Hf2PbBaO6 (space group #123) by vdW-DF -> conduction-band effective mass 0.68 m_e
LuScO3 (space group #156) by PBEsol -> bulk modulus B0 171 GPa
MoZrC2 (space group #123), -1.5% biaxial strain in the (001) plane by PBEsol -> cell volume per atom 11 A^3/atom
Bi3Sb3Se4Te5 (space group #8) by PBE+D3(BJ) -> cell volume per atom 30 A^3/atom
Co2NbTiSi2 (space group #11) by PBE -> Nb-site bond length averaged over the 15 nearest neighbours 2.862 Å
PbNbS2 (space group #194) by r2SCAN -> volumetric mass density 6.864 g/cm^3, average distance from each atom to its closest neighbor 2.591 Å, length of lattice vector a 3.380 Å, cell parameter along the c axis 17.81 Å, Nb-site bond length averaged over the 6 nearest neighbours 2.482 Å
Al3P2As (space group #156), +0.8% biaxial strain in the (0001) plane by revPBE+D3(BJ) -> conduction-band effective mass 0.33 m_e
cubic Laves phase YCo2 (space group Fd-3m) by PBEsol -> lowest ω_opt(Γ) (< 0 if imaginary) 113.2 cm⁻¹
GaInCu2Pd2 (space group #187) by revTPSS -> electronic DOS g(EF) 0.368 states/eV per atom
NbHfVO6 (space group #8), on the lattice of VTiNbO6 by PBE -> mean density of states in a window of roughly ±0.2 eV centred on EF 0.433 states/eV per atom, spin polarization near EF 89.62 %, highest spin moment of any atom 1.647 Bohr magnetons
VTiSi2 (space group #47) by r2SCAN -> longest V–X distance (X = first-shell neighbor) 2.815 Å
GeSiO4 (space group #187) by PBE -> cell volume per atom 19 A^3/atom
MnC2O6 (space group #14), spins alternating (001) planes by revTPSS -> net magnetization 0.0 Bohr magnetons per atom
AlBP2 (space group #160) by SevenNet-l3i5 (machine-learned potential) -> cell volume per atom 16 A^3/atom
Sr6CN2Te (space group #123) by PET-OMAD-S (machine-learned potential) -> polycrystalline shear modulus in the Voigt-Reuss-Hill approximation 36.36 GPa, Young's modulus (Voigt–Reuss–Hill average) 85.79 GPa, single-crystal elastic constant C11 105.2 GPa, single-crystal elastic constant C12 6.28 GPa, single-crystal elastic constant C13 15.44 GPa, single-crystal elastic constant C33 119.0 GPa
C14 HfFe2 (space group P63/mmc), at 15 GPa by PBE -> length of lattice vector a 4.800 Å, cell parameter along the c axis 7.838 Å, volumetric mass density 12.32 g/cm^3, average distance from each atom to its closest neighbor 2.528 Å, minimum first-shell distance around Fe 2.379 Å, longest Fe–X distance (X = first-shell neighbor) 2.421 Å [experiment: HfFe2 (MgZn2 type (C14), P63/mmc) at ambient pressure: a = 4.978, c = 8.137 Å]
Al8Se5S3 (space group #156) by PBE+D3(BJ) -> formation energy from the elements -0.7 eV/atom
BiSbSe3 (space group #62), -2% uniaxial strain along [010] by HSE06@PBE -> theoretical smallest direct gap 1.243 eV
CdMnSeTe (space group R3m), spins alternating (0001) planes by PBE (remark: doubtful: it includes the strain energy of another functional's geometry) -> total energy relative to the ferromagnetically initialized calculation -4.80 meV per Mn atom
Sc2GeHfO7 (space group #8), +2% biaxial strain in the (001) plane by PBE -> total energy per atom referenced to zero strain 6.830 meV/atom, ⟨σ∥⟩ (tension positive) 4.074 GPa
Hf2ScLaO7 (space group #5) by MACE-MPA-0+D3(BJ) (machine-learned potential) (remark: without LO-TO splitting) -> maximum zone-center phonon frequency (no LO-TO splitting) 758 cm⁻¹
CuPt-ordered AlGaAs2, +1.2% uniaxial strain along [0001] by GW (G₀W₀@PBE) -> theoretical smallest direct gap 1.653 eV
BiP, two-dimensional structure by HSE06@PBE (remark: doubtful: the step to a band edge, which was taken from another method's bands, may not hold here) -> theoretical VBM–CBM gap 0.3 eV
Sn2Fe (space group #69), +2% uniaxial strain along [001] by PBEsol -> cell volume per atom 18 A^3/atom [experiment: unstrained Sn2Fe (I4/mcm): volume 18.97 Å³/atom (diffraction)]
Fe2BiTiO6 (space group #146), -2.25% uniaxial strain along [0001], other dimensions held by PBEsol (remark: not the ground state) -> net magnetization 0.9 Bohr magnetons per atom
RbLuTe2 (space group #140) by PBEsol -> mh* (harmonic average over directions) 0.918 m_e
MnSiN2 (space group Pna21), -0.5% biaxial strain in the (010) plane by PBEsol -> theoretical VBM–CBM gap 1.3 eV [experiment: unstrained MnSiN2 (Pna21): band gap 3.5 eV (powder, diffuse reflectance)]
GaAlB2As4 (space group #111), on the lattice of AlGaB2P4 by MACE-MPA-0 (machine-learned potential) (remark: without LO-TO splitting) -> maximum zone-center phonon frequency (no LO-TO splitting) 558 cm⁻¹
Zn2Mg5O7 (space group #166), -1.5% uniaxial strain along [11-20] by PBEsol -> mh* (harmonic average over directions) 1.099 m_e, total energy per atom referenced to zero strain 1.922 meV/atom, applied uniaxial stress (σ > 0 for tension) -4.361 GPa
Al3CuEr2 (space group #166), -1.6% uniaxial strain along [0001] by SevenNet-0 (machine-learned potential) -> cell volume per atom 19 A^3/atom
BVO4 (space group #82), -0.8% uniaxial strain along [110] by PBEsol (remark: without LO-TO splitting) -> maximum zone-center phonon frequency (no LO-TO splitting) 1078 cm⁻¹
Al3YSb4 (space group #25) by LDA -> cell volume per atom 29 A^3/atom